{"compound": "tetragonal Cu2ScInO2Te2", "space_group": "P4mm, no. 99", "system": "P = 10 GPa", "method": "DFT-HSE06", "frequency of the lowest Γ-point optical mode (negative values denote imaginary frequencies) [cm^-1]": 67.01}
{"compound": "tetragonal SnMnRb2S4", "space_group": "I-42m, no. 121", "method": "DFT-HSE06", "cell volume per atom [Å³ per atom]": 28}
{"compound": "trigonal Mo3SnS2Se6", "space_group": "P3m1, no. 156", "method": "HSE06+D3(BJ)", "E_form [eV atom⁻¹]": -0.6}
{"compound": "BeAg2I4", "space_group": "I-42m", "method": "GFN1-xTB (tight binding)", "frequency of the lowest Γ-point optical mode (negative values denote imaginary frequencies) [cm^-1]": 33.87}
{"compound": "orthorhombic CuIrLaCa", "space_group": "Amm2, no. 38", "method": "PET-MAD-S 1.6 (machine-learned potential)", "cell volume per atom [Å³ per atom]": 23}
{"compound": "trigonal CrVC", "space_group": "P3m1, no. 156", "system": "constrained to the HfCrC lattice", "method": "PBEsol+SOC", "DOS within ~0.2 eV of E_F [states/eV per atom]": 0.772}
{"compound": "HfSSe", "space_group": "P3m1", "method": "rVV10", "DOS within ~0.4 eV of E_F [states/eV per atom]": 0.265}
{"compound": "tetragonal Al3CuP2Se2", "space_group": "P-4m2, no. 115", "method": "DFT-r2SCAN", "calculated direct gap E_g,dir [eV]": 1.213}
{"compound": "monoclinic Cd4S3Te", "space_group": "Cm, no. 8", "system": "uniaxial [100] strain of -1%", "method": "Stillinger-Weber (force field)", "frequency of the lowest Γ-point optical mode (negative values denote imaginary frequencies) [cm^-1]": 74.76}
{"compound": "orthorhombic IrCoGe2", "space_group": "Pmn21, no. 31", "system": "uniaxial [010] strain of +2%", "method": "r2SCAN+SOC", "DOS within ~0.2 eV of E_F [states/eV per atom]": 0.689}
{"compound": "TlHF2", "space_group": "R-3m", "method": "vdW-DF3-opt2", "elastic constant C44 [GPa]": 0.04}
{"compound": "delafossite AlAgO2", "space_group": "R-3m, no. 166", "system": "P = 3 GPa", "method": "DFT-r2SCAN", "remark": "without LO-TO splitting", "maximum zone-center phonon frequency (no LO-TO splitting) [cm^-1]": 727, "lab value": "AlAgO2 (3-layer polytype, R-3m) at ambient pressure: highest zone-centre phonon 711 cm⁻¹ (powder, Raman)"}